Calculated properties

DFT-HSE06 gives LiFe2O3 in P-1 a maximum magnetic moment on an individual atom of 3.75 μB and a Js of 0.00 T.
a test of r2SCAN+U's magnetic order (no splitting calculated) gives LaMnSbO6 in P312 a mean AM spin splitting at the HSE06 level of 0.000 eV.
DFT-r2SCAN predicts that Hg₂NiWO₆ in Imm2, no. 44 has a crystal density of 9.38 g/cm^3, a formation energy ΔEcp relative to the most competing phases of 142 meV per atom and a cohesive energy of 4.27 eV/atom.
DFT-PBE gives K2VSe3 in Cmc21 a maximum magnetic moment on an individual atom of 1.02 μB, a Js of 0.06 T and a magnetic energy difference ΔE = E_other − EFM (lowest-energy other order) of 0.4 meV per magnetic atom.
DFT-r2SCAN predicts that TaV₄N₅ in C2, no. 5 has a V/N of 9.0 Å³ per atom.
DFT-HSE06 gives KCuThS₃ in Cmcm, no. 63 a theoretical Eg (direct) of 2.98 eV. In experiments on KCuThS3 (Cmcm), the optical gap is 2.95 eV (at an unstated temperature, by optical spectroscopy).
DFT-r2SCAN predicts that EuRhAlH in P4/nmm, no. 129 has a net spin moment of 1.75 Bohr magnetons per atom.
r2SCAN+U gives Li2NiMoO4 in C2/c a crystal density of 5.12 g/cm^3 and a formation energy ΔEcp relative to the most competing phases of 55 meV per atom.
the learned potential PET-MAD, at its own relaxed structure and not DFT's predicts that Zr₆Hg₂O in Fm-3m, no. 225 has a volume after relaxation with a machine learning potential of 19.77 Å³ per atom, a MLIP formation energy (MLIP-relaxed structures) of -0.735 eV/atom and a ML-potential decomposition energy (negative if stable, all structures relaxed with the same potential) of 81 meV per atom.
r2SCAN0 predicts that tetragonal Ruddlesden-Popper Sr₃Hf₂O₇ in I4/mmm, no. 139 has a formation energy of -3.54 eV/atom.
DFT-r2SCAN gives Ca₂AcRuO₆ in P2₁, no. 4 a maximum magnetic moment on an individual atom of 1.54 μB, a Js of 0.00 T and a magnetic energy difference ΔE = E_other − EFM (lowest-energy other order) of -17 meV per magnetic atom.
DFT-PBE gives Cs2ReOF4 in P4/mmm a formation energy of -2.31 eV/atom.
PBE against the same structure gives lutetium tantalate in P2₁, no. 4 (compare: structure) an E_PBE − E_PBE(lower structure in the trial's report) of 72 meV per atom.
HSE06+D3 predicts that BaMgZnBi2 in P3m1 has a theoretical Eg (direct) of 0.19 eV, a crystal density of 7.01 g/cm^3 and a formation energy ΔEcp relative to the most competing phases of 51 meV per atom.
DFT-HSE06 gives tantalum borate in I4₁/amd, no. 141 a theoretical Eg (direct) of 5.34 eV.
DFT-r2SCAN predicts that Th2S3-type titanium(III) oxide has a V/N of 9.0 Å³ per atom. As measured, Ti2O3 (R-3c) has a volume of 10.44 Å³/atom (diffraction).